{"compound": "orthorhombic NiPt intermetallic", "space_group": "#38", "method": "WC", "density of states within about 0.2 eV of the Fermi level [states/eV per atom]": 1.686, "spin polarisation near the Fermi level [%]": -67.27, "largest spin moment on one atom [μB]": 0.825, "measured": "Ni0.5Pt0.5 (alloy, Fm-3m): ordered moment = 0.28 μB (for Ni, magnetic diffuse neutron scattering)"}
{"compound": "tetragonal Ca3ScAu4 intermetallic", "space_group": "#123", "method": "vdW-DF-cx", "density of states within about 0.2 eV of the Fermi level [states/eV per atom]": 0.727}
{"compound": "tetragonal LaCdIn2Al4 intermetallic", "space_group": "#123", "system": "+3% uniaxial strain along [110]", "method": "DFT (r2SCAN)", "density of states within about 0.2 eV of the Fermi level [states/eV per atom]": 0.344, "energy relative to the unstrained cell [meV/atom]": 2.314, "uniaxial stress, positive in tension [GPa]": 0.980}
{"compound": "hexagonal Be2Hf intermetallic", "space_group": "#191", "system": "+0.75% uniaxial strain along [11-20]", "method": "MS0", "density of states within about 0.2 eV of the Fermi level [states/eV per atom]": 0.520, "mean Fermi velocity [10⁵ m/s]": 4.968, "energy relative to the unstrained cell [meV/atom]": 0.538, "uniaxial stress, positive in tension [GPa]": 1.798}